Computed values

crystal	space group	system	expt.	method	result
Ga3SiCN3	P3m1	-	-	HSE06+D3	calculated VBM–CBM gap 3.7 eV
rhombohedral NdAlO3	-	-	density = 7030 kg/m³	DFT-r2SCAN	calculated density 6.86 g/cm^3; energy relative to competing phases -74 meV atom⁻¹
cubic CuSe2	-	-	-	r²SCAN with the coupling to phonons	r2SCAN Sommerfeld coefficient 6.56 mJ/(mol K²)
Na2InAlS4	I-4	-	-	DFT-r2SCAN	cell volume per atom 24 Å³/atom
silver subfluoride (Ag2F)	-	-	-	r²SCAN+D4	bulk elastic modulus 102 GPa
BaGa2GeS6	P1	-	BaGa2GeS6 (R3): band gap = 3.37 eV	DFT-HSE06	calculated VBM–CBM gap 3.9 eV
CdZnTe2	I-42d	-	-	r²SCAN's bands fitted to HSE06's (with spin-orbit coupling)	E_CBM − E_VBM of the bands used (HSE06+SOC) 1.72 eV
SnSb2Te4	R-3m	-	density = 6.493 g/cm³ (trigonal, calculated from lattice parameters)	HSE06+D3	calculated direct band gap 0.22 eV; calculated density 6.81 g/cm^3; energy relative to competing phases -1 meV atom⁻¹
SiP4O12	Pbcn	-	-	DFT-r2SCAN	net magnetic moment μ 0.0 μB per atom
beta-Ga2O3	-	-	formation enthalpy = -1089 kJ/mol (298.15 K)	r²SCAN0	E_form -2.2 eV atom⁻¹
RhSbSe	P2_13	-	-	DD-r²SCANH with spin-orbit coupling	calculated VBM–CBM gap 1.0 eV
La(CN2)Cl	P2_1/m	-	-	strained cells' levels (r²SCAN, without spin-orbit coupling)	electron deformation potential 1.9 eV
Y2Cu2Si3	Cmcm	-	-	DFT-r2SCAN	E_form -0.7 eV atom⁻¹
Na6MgCl8 Suzuki phase	-	-	-	DFT-r2SCAN	κL along a at 300 K (BTE, r2SCAN) 1.62 W/m-K; component of the lattice thermal conductivity tensor along b at 300 K (DFT-r2SCAN, BTE) 1.62 W/m-K; phonon thermal conductivity along the c axis at 300 K from r2SCAN Boltzmann transport calculations 1.62 W/m-K; Λ at κ_cum/κL = 0.5 (r2SCAN phonon BTE, 300 K) 8.2 nm; r2SCAN-BTE orientationally averaged lattice thermal conductivity at 300 K in the isotopically pure limit 1.63 W/m-K; four-phonon contribution to the total scattering rate of heat-carrying phonons at 300 K (BTE, r2SCAN) 14.3 %
Ca7In3N2	Cmmm	-	-	DFT-r2SCAN	cell volume per atom 25 Å³/atom
Hf3PdC	Cmcm	(010) surface	-	DFT-r2SCAN	E_vac − EF 4.0 eV